DFT results

rhombohedral silver chromium diselenide (space group R3m), biaxial ε∥ = +1%, (0001) plane | PBE0 | largest single-site spin moment (m_max): 3.040 Bohr magnetons; vs experimental value: unstrained AgCrSe2 (layered R3m, ordered Ag): ordered moment 2.58 μB (for Cr, 1.5 K, neutron powder diffraction)